compound; symmetry; system; functional; remark; result; experiment
BaMnAs; P4/nmm; -; DFT-LDA; -; "DOS within ~0.2 eV of EF 0.731 states/eV per atom; spin polarisation near the Fermi level -34.98 %; maximum local spin moment 1.904 μB"; -
InAl2P3; Immm; -; DFT-LDA; -; lowest Γ-point phonon frequency excluding acoustic modes (imaginary reported as negative) 83.78 cm-1; -
CdZn3Te2Se2; Amm2; -; DFT-LDA; -; theoretical band gap 0.57 eV; -
K2Sn2TeSe5; P1; -; AK13; doubtful; me* 0.88 m0; -
MgHgTe2; P-4m2; +1% biaxial strain parallel to (001); PET-OMat-S+D3(BJ) (machine-learned potential); -; "strain energy per atom 0.659 meV per atom; mean in-plane stress σ∥ (positive = tensile) 0.319 GPa"; -
Zr2RuIn; P4/mmm; -; PET-MAD-S 1.6 (machine-learned potential); -; ΔHf -0.47 eV per atom; -
MgZn3Se4; P3m1; on the lattice of MgZn3S4; DFT (r2SCAN); -; theoretical minimum direct band gap 2.683 eV; -
MgZnO2; P4/nmm; -; hybrid DFT (HSE06); -; theoretical minimum direct band gap 4.645 eV; MgZnO2 (alloy, P63mc): band gap 4.5 eV (film)
TaTiGe2Si2; Amm2; -; r2SCAN+SOC; -; mean atomic volume 15.2 Å^3/atom; -
InGeBi; Cm; -; SOGGA11; -; DOS within ~0.4 eV of EF 0.528 states/eV per atom; -
Be2PN3; Cmc21; at 10 GPa; DFT (r2SCAN); -; "lowest Γ-point phonon frequency excluding acoustic modes (imaginary reported as negative) 333.3 cm-1; average high-frequency dielectric constant 4.329; orientationally averaged refractive index in the long-wavelength limit 2.081"; -
Ba2LuO3Br; P4/nmm; -; r2SCAN+D3(BJ); -; mean atomic volume 20.4 Å^3/atom; -
PtSO4; I-4; -; MACE-MPA-0 (machine-learned potential); -; compression modulus 48 GPa; -
AgBC4N4; P-43m; -; hybrid DFT (HSE06); -; "crystallographic density Dx 1.913 g/cm³; nearest-neighbor distance averaged over all atoms 1.306 angstrom; length of lattice vector a 5.783 angstrom; Ag-site bond length averaged over the 4 nearest neighbours 2.274 angstrom"; density 1.964 g/cm³ (cubic, X-ray density), a = 5.732 Å (single crystal, single-crystal X-ray diffraction)
TiPtZn; Cmcm; -; DFT (r2SCAN); -; "crystallographic density Dx 11.12 g/cm³; nearest-neighbor distance averaged over all atoms 2.605 angstrom; length of lattice vector a 4.285 angstrom; cell length b 8.349 angstrom; unit-cell parameter c 5.147 angstrom; Ti-site bond length averaged over the 15 nearest neighbours 2.979 angstrom"; -
YTiN2; R-3m; -; DFT (r2SCAN); -; lowest Γ-point phonon frequency excluding acoustic modes (imaginary reported as negative) 168.8 cm-1; -